DFT-PBEsol run on Zr6CrAs2 (P-62m, hexagonal), at a pressure of 15 GPa finished: N(E) within ~0.2 eV of EF = 0.687 states/eV per atom
OFR2 run on CoPd3 (R-3m, rhombohedral) finished: N(E) within ~0.2 eV of EF = 1.001 states/eV per atom, Fermi-surface average of vF = 3.715 10⁵ m/s, spin polarization near the Fermi level = -47.42 %, largest atomic spin magnetic moment = 2.059 μ_B; vs lab value: CoPd3 (alloy, Fm-3m): ordered moment 2 μB (for Co, neutron diffuse scattering)
r²SCAN+rVV10 run on CS2 (P42/mnm, tetragonal), at a pressure of 2 GPa (remark: doubtful) finished: mh* (harmonic average over directions) = 0.759 m_e
DFT-PBEsol run on WMoRu5Ir (Amm2, orthorhombic) finished: V/N = 13.9 Å³ per atom
PET-OMat-S (machine-learned potential) run on Ti5Co4Al (P4/mmm, tetragonal) finished: incompressibility = 142 GPa
DFT-r2SCAN run on YLuSb (P4/nmm) finished: a-axis length = 4.419 angstrom, lattice constant c = 8.363 angstrom, density ρ = 7.844 g/cm³, mean NN distance = 3.126 angstrom
DFT-r2SCAN run on Cs2NaLi2Br5 (P1), +3% uniaxial strain along [100] finished: mh* (harmonic average over directions) = 1.896 m_e
SevenNet-0 (machine-learned potential) run on PbTaNO2 (Imma, orthorhombic) (remark: without LO-TO splitting) finished: highest phonon wavenumber at q = 0 (without LO–TO splitting) = 896 cm^-1
DFT (LDA) run on SrO4 (P2/m, monoclinic) finished: N(E) within ~0.2 eV of EF = 1.162 states/eV per atom
DFT-r2SCAN run on Pd2PtC2 (C2, monoclinic), ε_biax = -4.5% in the (010) plane, all other strains zero finished: N(E) within ~0.2 eV of EF = 0.364 states/eV per atom, average in-plane stress (tensile positive) = -25.09 GPa
MACE-MPA-0 (machine-learned potential) run on Al3BP3Sb (Amm2, orthorhombic) finished: incompressibility = 90 GPa
HSE06+D3 run on Xe (Fm-3m, cubic) finished: electron band mass = 0.45 m_e
DFT-PBEsol run on BaF2 (P63/mmc, hexagonal), at a pressure of 12 GPa finished: computed E_gap = 5.70 eV; vs lab value: BaF2 (Fm-3m) at ambient pressure: band gap 10.5 eV
DFT-r2SCAN run on SrCu4Sn2 (I4/mcm, tetragonal), +1.2% biaxial strain parallel to (001) finished: computed E_gap = 0.00 eV
BEEF-vdW run on Ni2PtAl5 (Imm2) finished: N(E) within ~0.2 eV of EF = 0.294 states/eV per atom
DFT-PBEsol run on Cu5Zn2Ga (I4/mmm) finished: N(E) within ~0.2 eV of EF = 0.281 states/eV per atom
PET-OMAD-S (machine-learned potential) run on LaY3Si4 (Cm, monoclinic), ordered Cm structure with 44% unlike-atom pairs finished: V/N = 22.0 Å³ per atom
DFT-HSE06 run on HfNb2Si2C5 (R3m, rhombohedral) finished: computed E_gap = 0.00 eV
DFT-HSE06 run on Sr4SbPBr2 (P21/m) finished: average distance from the P site to its 6 nearest neighbors = 3.029 angstrom
DFT-PBEsol run on PuPt2Si2 (P4/nmm) (remark: not the ground state) finished: N(E) within ~0.2 eV of EF = 2.207 states/eV per atom, spin polarization near the Fermi level = 76.67 %, largest atomic spin magnetic moment = 4.937 μ_B
MACE-MPA-0 (machine-learned potential) run on Hf2Nb3CrN6 (P3m1) finished: isotropic shear modulus μ (Hill approximation) = 106.4 GPa, Young's modulus (Voigt–Reuss–Hill average) = 283.5 GPa, single-crystal elastic constant C11 = 413.8 GPa, single-crystal elastic constant C12 = 200.2 GPa, single-crystal elastic constant C13 = 232.8 GPa, single-crystal elastic constant C33 = 374.9 GPa
LAK run on Mo4GaGeC2 (P-6m2) finished: N(E) within ~0.2 eV of EF = 0.488 states/eV per atom
PET-OMat-S (machine-learned potential) run on Co2Pd3Ni4 (C2/m, monoclinic) finished: V/N = 12.4 Å³ per atom
PBEsol+DMFT run on MoGeO4 (P-421m, tetragonal) finished: largest long-lived d-shell local moment in the paramagnetic state = 1.666 μ_B, largest instantaneous d-shell moment m_inst = 2.138 μ_B
DFT-HSE06 run on SrPb3Po4 (Pm-3m) finished: computed minimum direct band gap = 0.817 eV, isotropic shear modulus μ (Hill approximation) = 21.26 GPa, Young's modulus (Voigt–Reuss–Hill average) = 53.85 GPa, single-crystal elastic constant C11 = 98.52 GPa, single-crystal elastic constant C12 = 8.42 GPa, single-crystal elastic constant C44 = 12.17 GPa
DFT-r2SCAN run on HfTiCSi (Pm, monoclinic), +3% biaxial strain parallel to (100) finished: a-axis length = 4.757 angstrom, lattice parameter b = 3.340 angstrom, lattice constant c = 7.499 angstrom, density ρ = 7.512 g/cm³, mean NN distance = 2.255 angstrom, shortest bond length from Ti to its first coordination sphere = 2.178 angstrom
SevenNet-l3i5 (machine-learned potential) run on CaRuPtSi2 (I-4m2, tetragonal) finished: ΔHf = -0.85 eV atom⁻¹
PET-MAD-S 1.6 (machine-learned potential) run on SrCa3Po4 (Pm-3m, cubic) (remark: without LO-TO splitting) finished: highest phonon wavenumber at q = 0 (without LO–TO splitting) = 136 cm^-1
PET-OMat-S (machine-learned potential) run on TaIr3 (Pmmn, orthorhombic) finished: V/N = 15.2 Å³ per atom; vs lab value: TaIr3 (Pm-3m): volume 14.67 Å³/atom (diffraction)
mTASK run on C2H6Cd (P21/c, monoclinic) finished: electron band mass = 0.76 m_e
DFT-r2SCAN run on Mo10B4AsP (I422, tetragonal) finished: a-axis length = 6.013 angstrom, lattice constant c = 11.14 angstrom, density ρ = 9.140 g/cm³, mean NN distance = 2.281 angstrom, shortest bond length from As to its first coordination sphere = 2.594 angstrom, maximum distance from As to its first-shell neighbors = 2.788 angstrom
DFT-PBEsol run on In3BSb4 (P4/mmm, tetragonal) (remark: doubtful) finished: N(E) within ~0.2 eV of EF = 0.497 states/eV per atom